First-principles data

Task: estimate the LDA result for a sheet of monoclinic BiSb5Te9 in Cm (2 layers).
Answer: electron affinity 4.65 eV

Task: estimate the HSEsol result for trigonal tellurium.
Answer: calculated smallest direct gap 0.540 eV
In the lab, Te (P3121) shows a band gap of 0.33 eV.

Q: What does PBE give for C substituting for N (next to 1 Ge and 2 Si) in tetragonal ordered Ge0.5Si2.5N4 in I-4 (1 in 16)?
A: The substitution energy is 2.79 eV.

Q: What does PBE give for orthorhombic HfSc5FeSb2 in Amm2?
A: The volume is 21.7 Å³ per atom.

Q: What does PET-MAD-S 1.6 (machine-learned potential) give for orthorhombic tantalum(V) oxide in Cmmm?
A: The volume is 13.8 Å³ per atom.
Experimentally, Ta2O5 (Pmmm) has a volume of 12.73 Å³/atom (diffraction).

Task: estimate the PBEsol result for a neutral Ta vacancy in ZrTaN2 in P-6m2 (36-atom cell).
Answer: mean outward shift of the defect site's first shell of neighbours 0.115 Å and largest shift of a host atom 0.135 Å

Q: What does r2SCAN give for the (101) face of tetragonal tungsten hemiboride in I4/mcm (7.2 Å film)?
A: The surface energy is 3.50 J/m².

Task: estimate the PET-MAD-S 1.6 (machine-learned potential) result for trigonal Au3AgIn in P3m1.
Answer: volume 20.6 Å³ per atom

Task: estimate the PBEsol result for the (100) face of orthorhombic Cu2MnSn in Ama2 (4.3 Å film) (remark: not the ground state).
Answer: mean distance to the nearest neighbour 2.576 Å, distance between the film's outermost nuclei 2.738 Å and shortest distance between two atoms 2.503 Å

Q: What does LDA give for rhombohedral VTaC2 in R-3m?
A: The density of states within about 0.4 eV of the Fermi level is 0.410 states/eV per atom.

Task: estimate the PBEsol result for Zr substituting for Ta in monoclinic K2TaNbO6 in Pm (1 in 4).
Answer: lattice constant a 4.031 Å, lattice constant b 4.001 Å, lattice constant c 8.021 Å, mean distance from the doped site to its 6 nearest neighbours 2.079 Å and change in volume per atom 1.605 %

Task: estimate the PBE result for monoclinic Mg2Cd2Zn2S5O in Cm.
Answer: formation energy -1.03 eV per atom

Task: estimate the PBEsol result for Mg3ZnO4 in C2/m.
Answer: shortest distance between two atoms 2.095 Å

Task: estimate the PBEsol result for Pb substituting for Mg in Au3Mg2 in P-3m1 (8.33% Pb).
Answer: density of states within about 0.4 eV of the Fermi level 0.329 states/eV per atom

Task: estimate the LDA result for a sheet of trigonal GeSSe in P3m1 (2 layers).
Answer: work function 5.99 eV

Task: estimate the PBE result for the (100) face of monoclinic ordered Ge0.25Si0.75 in C2 (10.1 Å film, hydrogen-capped).
Answer: electron affinity 3.92 eV

Task: estimate the PBEsol result for monoclinic FeNiB2 in P21/m.
Answer: density of states within about 0.4 eV of the Fermi level 0.484 states/eV per atom

Q: What does r2SCAN give for the (010) face of orthorhombic Sc2InN3 in Immm (4.6 Å film)?
A: The mean distance to the nearest neighbour is 2.192 Å, the distance between the film's outermost nuclei is 2.456 Å and the shortest distance between two atoms is 2.149 Å.

Q: What does MACE-MPA-0 (machine-learned potential) give for the (010) face of monoclinic Li4SiGeO6 in Cm (9.5 Å film)?
A: The surface energy is 0.61 J/m².

Q: What does HSE06@PBE give for a sheet of orthorhombic In2PBr in Pmn21 (2 layers)?
A: The electron affinity is 5.23 eV.

Q: What does r2SCAN0 give for a neutral Ge vacancy (site 1 of 4) in Ge4Si in C2/m (30-atom cell) (remark: doubtful: the step to a band edge, which was taken from another method's bands, may not hold here)?
A: The calculated gap between filled and empty levels is 0.000 eV.

Task: estimate the PET-OMat-S+D3(BJ) (machine-learned potential) result for Se substituting for Sb (next to 2 Ga and 2 In) in InGaSb2 in P1 (1 in 18).
Answer: substitution energy -0.51 eV

Task: estimate the PBE0@PBE result for a sheet of trigonal ordered In0.5Ga0.5Se in P-3m1 (2 layers).
Answer: calculated smallest direct gap 2.388 eV

Q: What does PET-OMat-S (machine-learned potential) give for zinc-blende Sn0.5Ge0.5?
A: The shear modulus (Hill average) is 26.95 GPa, the Young's modulus (Hill average) is 66.96 GPa, the elastic constant C11 is 67.46 GPa, the elastic constant C12 is 31.23 GPa, the elastic constant C44 is 35.17 GPa and the Poisson's ratio (Hill average) is 0.242.

Task: estimate the PET-OMat-S (machine-learned potential) result for the (100) surface of TaAsP in C2/m (15.9 Å film).
Answer: surface energy 1.31 J/m²

Q: What does r2SCAN+D3(BJ) give for monoclinic Li6ZnGa2 in C2/m (remark: doubtful: it includes the strain energy of another functional's geometry)?
A: The formation energy is -0.20 eV per atom.

Task: estimate the rev-vdW-DF2 result for a sheet of α-germanium(II) selenide (1 layer).
Answer: cleavage energy 0.48 J/m²

Task: estimate the PBEsol result for a (001) film of elemental iron (about 10 Å thick, with Mn for the outermost Fe).
Answer: density of states within about 0.2 eV of the Fermi level 1.059 states/eV per atom, spin polarisation near the Fermi level 42.76 % and largest spin moment on one atom 3.534 μB

Q: What does PBEsol give for Ta substituting for vanadium (site 2 of 2) in orthorhombic V3CrO8 in Cmmm (1 in 6)?
A: The density of states within about 0.4 eV of the Fermi level is 0.371 states/eV per atom, the spin polarisation near the Fermi level is 73.81 %, the net spin moment of the cell is 9.999 μB and the largest spin moment on one atom is 2.046 μB.

Q: What does PBE give for a sheet of monoclinic MoReS4 in Cm (1 layer)?
A: The work function is 4.50 eV.

Task: estimate the PBE result for trigonal trigermanium tetranitride in P31c.
Answer: calculated widest gap near the Fermi level 1.979 eV and calculated gap between filled and empty levels 1.979 eV

Q: What does PBEsol give for L12 Sc3In?
A: The density of states within about 0.2 eV of the Fermi level is 1.778 states/eV per atom and the mean Fermi velocity is 1.805 10⁵ m/s.